Computed values

Formula & Symmetry & System & Method & Remark & Result & experiment \\
\hline
YAg2Al3 & P6/mmm & - & BLYP & - & formation energy per atom -0.37 eV per atom & - \\
B19 PtV & - & [010] axis strained uniaxially by -1.6% & r2SCAN+SOC & - & cell volume per atom 13.9 Å3/atom & unstrained PtV (P4/mmm): volume 14.08 Å³/atom (diffraction) \\
InAl4P4Sb & R3m & - & PET-OMat-S (machine-learned potential) & - & formation energy per atom -0.41 eV per atom & - \\
BaCaNi & P2$_1$/m, monoclinic & [100] axis strained uniaxially by -2% & GAM & without LO-TO splitting & highest phonon wavenumber at q = 0 (without LO–TO splitting) 179 cm-1 & - \\